DFT results

TASK gives CaRhFeGe2 in I-4m2 a magnetic moment of 0.53 μB per atom.

DFT-PBEsol predicts that Mn<sub>8</sub>Co<sub>10</sub>NiPd in I4/mmm ((001) in-plane biaxial strain of -1.2%) has a magnetic moment of 1.68 μB per atom.

DFT (LDA) predicts that HfV<sub>2</sub>N in Cmmm (in the unit cell of HfTi<sub>2</sub>N) has a magnetic moment of 0.07 μB per atom.

DFT (r2SCAN) gives V<sub>2</sub>Fe<sub>3</sub>Ni<sub>4</sub> in C2/m (remark: doubtful) a magnetic moment of 0.72 μB per atom.

DFT-PBEsol predicts that KRuO<sub>3</sub> in P2<sub>1</sub>/c ((001) in-plane biaxial strain of -0.5%) (remark: doubtful: the cell isn't fully relaxed) has a magnetic moment of 0.05 μB per atom.

DFT (r2SCAN) predicts that Mn<sub>4</sub>Fe<sub>2</sub>GeSi in P-4m2 ((001) in-plane biaxial strain of -3.6%, no out-of-plane cell relaxation) (remark: doubtful) has a magnetic moment of 0.50 μB per atom.

B1WC gives CoPtBr<sub>6</sub> in C2/m (FM spin arrangement) a magnetic moment of 0.38 μB per atom.

rev-vdW-DF2 predicts that VPt<sub>4</sub>S<sub>3</sub>Se<sub>7</sub> in P3m1 has a magnetic moment of 0.08 μB per atom.

DFT (r2SCAN) predicts that Heusler NbCo<sub>2</sub>Al has a magnetic moment of 0.50 μB per atom. Measurements on it find a saturation moment per atom of 0.3375 μB.

r²SCAN+SOC gives Ti in Pm-3n a magnetic moment of 0.80 μB per atom.

hybrid DFT (HSE06) predicts that RuInO<sub>4</sub> in P2<sub>1</sub>/c ((001) in-plane biaxial strain of +3%, no out-of-plane cell relaxation) has a magnetic moment of 0.50 μB per atom.

SCAN+rVV10 gives C<sub>10</sub>H<sub>24</sub>Cu<sub>2</sub>N<sub>4</sub>O<sub>8</sub> in P-1 (remark: not the ground state) a magnetic moment of 0.04 μB per atom.

DFT (LDA) gives gamma′-TiCo<sub>3</sub> (ε_[111] = +2.4%, uniaxial) a magnetic moment of 0.06 μB per atom.

DFT-PBEsol predicts that Fe3HoB2 in P6/mmm (remark: doubtful: a reported test of magnetic order or of stability may not show what is said of it) has a magnetic moment of 1.12 μB per atom.

DFT (LDA) predicts that CePt<sub>2</sub>Zn<sub>3</sub> in P6/mmm has a magnetic moment of 0.09 μB per atom.

hybrid DFT (HSE06) gives NaLi<sub>2</sub>MoO<sub>4</sub> in I-42m a magnetic moment of 0.12 μB per atom.

DFT (r2SCAN) gives NpOs2 in Fd-3m a magnetic moment of 0.00 μB per atom. When it is measured, the saturation moment per atom is 0.13 μB (Laves).

HSEsol predicts that Cs<sub>2</sub>NiF<sub>4</sub> in I4/mmm has a magnetic moment of 0.00 μB per atom.

DFT (r2SCAN) predicts that Rh<sub>6</sub>MnCuGa<sub>8</sub> in I4/mmm has a magnetic moment of 0.16 μB per atom.

DFT (r2SCAN) predicts that VTaGe in I4/mmm (on the lattice of HfTaGe) has a magnetic moment of 0.73 μB per atom.

hybrid DFT (HSE06) predicts that manganese disulfide in P-3m1 ((0001) in-plane biaxial strain of +3.6%) has a magnetic moment of 1.00 μB per atom.

DFT (r2SCAN) predicts that LiZrCoSi in P42/mmc has a magnetic moment of 0.15 μB per atom.

optB88-vdW gives ZrMn<sub>2</sub>Cd<sub>3</sub> in P4/mmm a magnetic moment of 0.00 μB per atom.

r²SCAN+rVV10 gives Co4SiGe in Pmn21 a magnetic moment of 0.53 μB per atom.